PtPd3Ge2Si2 (Pm) (applied [010]–[001] shear of +6.75%) was studied in MACE-MPA-0 (machine-learned potential), where its energy relative to the unstrained cell equals 12.05 meV/atom and its shear stress equals 3.653 GPa.
Cs2AgTiF6 (Fm-3m) (at 3 GPa) was studied in GGA-PBEsol, where its lattice constant a equals 8.687 Å, its density equals 5.426 g/cm³, its mean distance to the nearest neighbour equals 2.229 Å and its mean distance from the Ag site to its 6 nearest neighbours equals 2.379 Å.
Sb2Se2Te (R-3m) (under biaxial strain of +2% in the (0001) plane) was studied in DFT-LDA, where its volume equals 27.3 Å³ per atom. Experiment gives unstrained Sb2Se2Te (R3m) a volume of 28.79 Å³/atom (diffraction).
Within PBE+D3(BJ), HfSSe (P3m1) is found to have a density of 7.004 g/cm³, a mean distance to the nearest neighbour of 2.579 Å, a lattice constant a of 3.657 Å, a lattice constant c of 5.926 Å and a mean distance from the Hf site to its 6 nearest neighbours of 2.601 Å.
Cu2O (red copper oxide) (Pn-3m) (under an applied pressure of 9 GPa) was studied in LDA+U, where its theoretical band gap equals 0.95 eV. Experimentally, Cu2O (cuprite, Pn-3m) at ambient pressure has a band gap of 2.17 eV (single crystal, 1.2 K, optical absorption).
Pt4HfSi3 (Pm) was studied in GGA-PBE (remark: doubtful: it includes the strain energy of another functional's geometry), where its energy of formation equals -0.70 eV per atom.
Within GGA-PBE, Ba2ZrPbO6 (Fm-3m) (on the lattice of Ba2ZrTiO6) is found to have a static permittivity of 27.0.
Within rigid-ion Morse (force field), ZrO2 (zirconium(IV) oxide) (P4_2/nmc) (under biaxial strain of -1.2% in the (001) plane) (remark: doubtful; without LO-TO splitting) is found to have a top optical phonon of 751 cm⁻¹. In experiments on unstrained ZrO2 (tetragonal, P42/nmc), the highest zone-centre phonon is 648 cm⁻¹ (powder, Raman spectroscopy).
Ca2ZrSnO6 (P4/mmm) was studied in GGA-PBEsol (remark: doubtful), where its hole mass (harmonic mean over directions) equals 1.154 m_e.
Cd2SSe (R-3m) was studied in GGA-PBEsol, where its lowest optical phonon at the zone centre (negative if imaginary) equals -53.56 cm⁻¹.
Within GGA-PBEsol, GeSi3 (R3m) is found to have a theoretical band gap of 0.42 eV.
MnRhSi (Pnma) was studied in GGA-PBEsol, where its energy of formation equals -0.58 eV per atom.
LiGa2 (Fm-3m) was studied in RPBE, where its density of states within about 0.2 eV of the Fermi level equals 0.408 states/eV per atom, its mean Fermi velocity equals 11.35 10⁵ m/s, its shear modulus (Hill average) equals 4.93 GPa, its Young's modulus (Hill average) equals 14.03 GPa, its elastic constant C11 equals 36.29 GPa and its elastic constant C12 equals 28.17 GPa.
LiMgAlF6 (P312) was studied in PET-MAD-S 1.6 (machine-learned potential), where its bulk modulus equals 92 GPa.
EuPdCdHg (F-43m) (lattice fixed to that of EuPdCdZn) was studied in GGA-PBEsol, where its net moment equals 1.72 μB per atom.
Within r²SCAN, Sr3MnO5 (I4/mcm) is found to have a net moment of 0.00 μB per atom.